Simulation summary

Q: What does LDA give for a neutral Sb-on-S antisite (SbS) in BrSSb (space group C2/m, No. 12) (cell size N_atoms = 36)?
A: The calculated largest energy gap near the Fermi level is 0.505 eV and the calculated E_gap (HOMO-LUMO) is 0.048 eV.
In experiments on undoped BrSSb (Pnma), the optical gap is 2.2 eV (approximate, light absorption).

Q: What does PBEsol give for Ni substituting for Cu (NiCu) in chalcopyrite AlCuSe2 (1 out of 16) (remark: doubtful)?
A: The calculated largest energy gap near the Fermi level is 0.544 eV.
Measurements on undoped AlCuSe2 (I-42d) find a band gap of 2.6 eV.

Q: What does HSE06 give for In substituting for Cu in CuBS2 (space group I-42d) (1 in 10)?
A: The calculated largest energy gap near the Fermi level is 1.542 eV and the calculated E_gap (HOMO-LUMO) is 0.742 eV.
In experiments on undoped CuBS2 (I-42d), the band gap is 3.61 eV (powder, UV-Vis diffuse reflectance).

Task: estimate the r2SCAN result for Cl substituting for Se (ClSe) (site 2 of 2) in a sheet of Mo4S5Se2Te (1 out of 8) (remark: doubtful).
Answer: calculated largest energy gap near the Fermi level 0.976 eV

Task: estimate the LDA result for Hf substituting for Mg (HfMg) in chalcopyrite MgP2Si (space group I-42d, No. 122) (1 out of 10).
Answer: calculated largest energy gap near the Fermi level 1.246 eV and calculated E_gap (HOMO-LUMO) 0.000 eV
In experiments on undoped MgP2Si (chalcopyrite, I-42d), the band gap is 2.03 eV (298 K, pseudodirect, E perpendicular to c, photoconductivity).

Task: estimate the B1WC result for Ti substituting for Si (TiSi) in beta-O7Si2Y2 (1 out of 6).
Answer: calculated largest energy gap near the Fermi level 6.224 eV and calculated E_gap (HOMO-LUMO) 6.224 eV

Q: What does HSE06 give for F2O3Sr2Ti (space group P4/nmm, No. 129)?
A: The calculated largest energy gap near the Fermi level is 3.967 eV and the calculated E_gap (HOMO-LUMO) is 3.967 eV.
In experiments on it, the band gap is 3.36 eV (powder, 295 K, diffuse reflectance).

Q: What does HSE06 give for As4BeGe2Zn (space group I-4, No. 82)?
A: The calculated largest energy gap near the Fermi level is 1.334 eV and the calculated E_gap (HOMO-LUMO) is 1.334 eV.